MACE-MPA-0 (machine-learned potential) gives Na<sub>2</sub>BiSbO<sub>6</sub> [R3] a volume of 14 Å³ per atom.
When Ti2N (I41/amd) is measured, the volume is 12.58 Å³/atom (diffraction). GGA-PBE gives δ′-Ti<sub>2</sub>N a volume of 13 Å³ per atom.
GGA-PBEsol gives InGaAl2S5O [P1] (+1.5% biaxial strain in the (001) plane) a longest distance from In to its first shell of neighbours of 2.685 Å and a strain normal to the (001) plane of -0.868 %.
SCAN predicts that Sc2GaN3 [P-3m1] has a volume of 11 Å³ per atom.
GGA-PBEsol predicts that Mn<sub>2</sub>CoO<sub>3</sub> (manganese cobalt oxide) [P-3m1] has a density of 6.209 g/cm³, a mean distance to the nearest neighbour of 2.118 Å, a lattice constant a of 3.102 Å, a lattice constant c of 6.960 Å and a mean distance from the Co site to its 6 nearest neighbours of 2.106 Å.
GGA-PBEsol predicts that InGaPSb [Pm] (uniaxial strain ε = -0.75% along [100]) has a lattice constant a of 5.946 Å, a lattice constant b of 4.230 Å, a lattice constant c of 8.503 Å, a density of 5.238 g/cm³, a mean distance to the nearest neighbour of 2.504 Å and a shortest distance from Sb to its first shell of neighbours of 2.598 Å.
GGA-PBEsol predicts that wurtzite AlSb [P63mc] (+3% shear strain between [1-100] and [0001]) has a mean distance to the nearest neighbour of 2.663 Å, a shortest distance from Sb to its first shell of neighbours of 2.661 Å and a longest distance from Sb to its first shell of neighbours of 2.678 Å.
rev-vdW-DF2 gives GaAl<sub>2</sub>N<sub>2</sub>As [I-4m2] a density of states within about 0.2 eV of the Fermi level of 0.141 states/eV per atom.